According to r²SCAN, tetragonal MgCo2P2 (I4/mmm) has a crystallographic density Dx of 5.33 g/cm3, an energy of cohesion of 4.17 eV atom⁻¹ and a DOS(EF) of 0.328 per eV per atom.

At the r²SCAN level, a (001)-oriented surface of monoclinic Cu13Al2SnS16 (Cm) shows a surface energy of 0.16 J/m^2.

In the lab, SrBiO2I (Cmcm) shows a volume of 22.80 Å³/atom (diffraction). According to r2SCAN+rVV10, SrBiO2I (Pnma) has a cell volume per atom of 22.7 Å3/atom.

According to r²SCAN, Li18BeCl20 (P-42m) has a heat of formation of -2.03 eV atom⁻¹.